Simulation summary

Compound & Space group & System & experiment & Method & Result \\
\hline
In$_{3}$AlAs$_{2}$Sb$_{2}$ & Cmm2, no. 35 & uniaxially strained by +1% along [010] & - & mBJ & calculated lowest direct bandgap 0.518 eV \\
anatase-type zirconium dioxide & I4$_{1}$/amd, no. 141 & +2.4% biaxial strain in (110), no Poisson relaxation & unstrained ZrO2 (monoclinic, P21/c): smallest direct gap 5.3 eV (electron energy loss spectroscopy) & mBJ & calculated lowest direct bandgap 4.852 eV \\
Sr$_{2}$GaSi$_{3}$ & Pmm2, no. 25 & - & - & r2SCAN & DOS near E$_{F}$ (about ±0.2 eV) 0.407 states/eV per atom; free-carrier plasma energy averaged over all directions 4.372 eV; ρ$_{0λ}$ averaged over transport directions 18.04 10⁻¹⁶ Ω m² \\
Hg4CdS5 & I-4m2 & - & - & r2SCAN & density ρ 6.859 g/cm^3; mean distance to the closest neighbouring atom 2.564 angstrom; cell parameter a 4.201 angstrom; lattice constant c 29.50 angstrom; ⟨d$_{NN}$⟩ (Hg site, 4-fold coordination) 2.571 angstrom \\
L12-ordered Ni$_{3}$Co & - & biaxial ε$_{∥}$ = +2.4%, (001) plane & - & LDA & lowest optical phonon frequency at Γ (imaginary shown as negative) 181.1 cm^-1 \\
Na$_{2}$PtI$_{6}$ & R$\bar{3}$, no. 148 & uniaxially strained by +1.5% along [11$\bar{2}$0] & - & r²SCAN+D3(BJ) & lowest optical phonon frequency at Γ (imaginary shown as negative) 33.88 cm^-1 \\
Rh$_{2}$Al$_{2}$Sn & P$\bar{3}$m1, no. 164 & - & - & r²SCAN+SOC & volume 16.7 A^3/atom \\
In2AlGaAs2Sb2 & Pm & - & - & SG4 & elastic Debye temperature θ$_{D}$ 244.7 K \\